Simulation summary

Within DFT-PBEsol, Sc4MgMn (F-43m) is found to have a volume per atom of 20.9 Å³ per atom.
Within DFT-r2SCAN, the (112) surface of BaSrNi2O4 (I4/mmm) is found to have a surface energy of 0.65 J/m^2.
Cr3PoTe3 (Cm) was studied in DFT-r2SCAN, where its total magnetic moment per atom equals 1.43 μB per atom.
Within DFT-r2SCAN, the (112) surface of SmTc2Si2 (I4/mmm) is found to have a surface energy of 1.81 J/m^2.
ZnMnN2 (P1) was studied in DFT-r2SCAN, where its shear modulus equals 52 GPa and its Young's modulus equals 140 GPa.
Within isotropic Eliashberg theory in r2SCAN, Ti2AlC MAX phase is found to have a Tc (iso. Eliashberg, r2SCAN) of 0.0 K.
BaNiAlSi2 (P-6m2) was studied in DFT-r2SCAN, where its volume per atom equals 20.0 Å³ per atom.
Within r2SCAN+rVV10, Bi2NiS5 (P-1) is found to have a ρ of 5.60 g/cm3, an energy relative to competing phases of 118 meV atom⁻¹ and an atomization energy per atom of 3.51 eV atom⁻¹.
Ca2GaNbN4 (I-4) was studied in DFT-HSE06, where its computed electronic band gap equals 4.06 eV.
Within r2SCAN+U, Y2AgNiO5 (C2/m) is found to have a heat of formation of -2.41 eV atom⁻¹.
Within DFT-r2SCAN, Y2NbO5 (P-1) is found to have a ρ of 4.43 g/cm3, an energy relative to competing phases of 320 meV atom⁻¹ and an atomization energy per atom of 6.83 eV atom⁻¹.
HfNbMn4Al2 (P4/mmm) was studied in DFT-r2SCAN, where its shear modulus equals 63 GPa and its Young's modulus equals 153 GPa.
the (11-21) Fe7B3 surface (P63mc) was studied in DFT-r2SCAN, where its surface energy equals 2.74 J/m^2.
Within r2SCAN+rVV10, CsRbCu4F12 (Pmn21) is found to have a bulk modulus of 41 GPa.
TeS2 (P2/c) was studied in r2SCAN+D4, where its volume per atom equals 28.0 Å³ per atom.
In2Ge (P-3m1) was studied in DFT-r2SCAN, where its ρ equals 6.37 g/cm3, its atomization energy per atom equals 2.88 eV atom⁻¹ and its DOS at EF equals 0.29 per eV per atom.
Within DFT-r2SCAN, monoclinic CuF2 is found to have a ρ of 4.90 g/cm3 and an atomization energy per atom of 3.72 eV atom⁻¹. Measurements on it find a density of 4.85 g/cm³ and a cohesive energy of 3.55 eV per atom (heats of formation).
CuGaO2 (Pna21) was studied in DFT-r2SCAN, where its total magnetic moment per atom equals 0.00 μB per atom.
LaIrSi (P213) was studied in DFT-r2SCAN, where its volume per atom equals 21.9 Å³ per atom. As measured, it has a volume of 21.47 Å³/atom (diffraction).
Within rev-vdW-DF2, PdSiS3 (Pbam) is found to have a ρ of 3.63 g/cm3 and an energy relative to competing phases of 15 meV atom⁻¹.
MgPdV2O6 (C2/c) was studied in r2SCAN+U, where its heat of formation equals -2.23 eV atom⁻¹.
Within r2SCAN+rVV10, the (01-11) ScBePS surface (P3m1) (remark: may be polar) is found to have a surface energy of 0.97 J/m^2.
Within DFT-HSE06, TiTa2O6(O2) (F222) is found to have a computed lowest direct bandgap of 3.27 eV.
Ti3Cu3Sb4 (P4/mmm) was studied in r2SCAN+rVV10, where its largest atomic magnetic moment equals 0.84 μ_B, its saturation magnetization equals 0.00 T, its Fermi-level spin polarization magnitude equals 0.00 % and its energetic preference for ferromagnetism over the lowest-lying alternative ordering equals -32 meV per magnetic atom.
Within DFT-r2SCAN, Cu2Au4O3 (Amm2) is found to have a heat of formation of -0.34 eV atom⁻¹.
Within r2SCAN+rVV10, ZnCr2ZrSe6 (Cm) is found to have a volume per atom of 22.9 Å³ per atom.
Li2FeCrO4 (I-4m2) was studied in r2SCAN+U, where its shear modulus equals 106 GPa and its Young's modulus equals 257 GPa.
GaTiN2 (Pnma) was studied in DFT-r2SCAN, where its volume per atom equals 11.2 Å³ per atom.
Within DFT-r2SCAN, GaTi2SiN5 (P2/c) is found to have a computed electronic band gap of 0.00 eV.
Within DFT-r2SCAN, Zn2GeN2 (Cm) is found to have a ρ of 6.36 g/cm3, an energy relative to competing phases of 49 meV atom⁻¹, an atomization energy per atom of 3.50 eV atom⁻¹ and a DOS at EF of 0.06 per eV per atom.
Cu3SnO5 (P1) was studied in HSE06+D3, where its heat of formation equals -0.95 eV atom⁻¹.
the (010) NaBiO2 surface (C2/c) was studied in DFT-r2SCAN, where its surface energy equals 0.22 J/m^2.